In the lab, MgF2 (P42/mnm) shows a volume of 10.87 Å³/atom (diffraction).
Task: estimate the DFT-LDA result for fluorite-type magnesium fluoride.
Answer: mean atomic volume 9.5 Å^3/atom

In the lab, HfN (Fm-3m) shows a volume of 11.53 Å³/atom (diffraction).
Q: What does DFT (PBE) give for rocksalt hafnium nitride?
A: The mean atomic volume is 11.7 Å^3/atom.